DFT results

## BiBr3 (P6322)
LDA results
volume: 31.7 Å³/atom
measured: BiBr3 (C2/m): volume = 36.37 Å³/atom (diffraction)

## rhombohedral LiPtF6 (R-3), under uniaxial strain of -0.5% in the [0001] direction
AM05 results
volume: 11.8 Å³/atom

## LiAgF2 (R-3m)
PBE+D3 results
volume: 12.2 Å³/atom

## trigonal GeSiO4 (P-3m1), at a pressure of 2 GPa
rigid-ion Morse (force field) results
volume: 18.6 Å³/atom

## trigonal Ga8N5P3 (P3m1)
PET-OMAD-S+D3(BJ) (machine-learned potential) results
volume: 13.9 Å³/atom

## tetragonal NaAgCl2 (P4/mmm)
WC results
volume: 20.8 Å³/atom

## CaFe2HfO6 (R32)
GGA-PBEsol results
volume: 10.2 Å³/atom

## trigonal AlSc2N3 (P-3m1)
PET-OMat-S (machine-learned potential) results
volume: 10.5 Å³/atom